First-principles data

hexagonal PbZr2P [P63/mmc] / PBEsol / calculated band gap: 0.00 eV
stannite HgCu2SiTe4 [I-42m], +2% uniaxial strain along [100] / HSE06 / calculated band gap: 0.78 eV
cubic Ru8Mn4SbAs3 [Pm-3m] / AM05 / calculated band gap: 0.00 eV
tetragonal Fe4RuTi5 [P4/mmm], +2.4% uniaxial strain along [110] / BEEF-vdW / calculated band gap: 0.00 eV
chalcopyrite copper gallium selenide [I-42d] / SCAN / calculated band gap: 0.44 eV [measured: band gap 1.63 eV (chalcopyrite, 298 K, one of two listed values)]
rhombohedral CdS (cadmium(II) sulfide) [R3m], -1.5% uniaxial strain along [1-100] / LDA / calculated band gap: 1.16 eV [measured: unstrained CdS (P63mc): band gap 2.42 eV]
Cs2InF5 [P4/mmm] / RS-DDH / calculated band gap: 9.83 eV
monoclinic Ag2SiSe3 [Cc], at 1.5 GPa / HSE06 / calculated band gap: 2.09 eV
orthorhombic AlGaTl3Sb5 [Imm2] / PBEsol / calculated band gap: 0.00 eV
monoclinic MnSbS2Br [C2/m], -3% biaxial strain in the (001) plane / PBEsol (remark: doubtful: the gap is so narrow that the bands may be crossed or inverted) / calculated band gap: 0.13 eV
CBr4 [C2/c], at 8 GPa / rVV10 / calculated band gap: 1.89 eV
MnRu4Pb3 [I4/mmm], +0.8% biaxial strain in the (001) plane / HISS / calculated band gap: 0.00 eV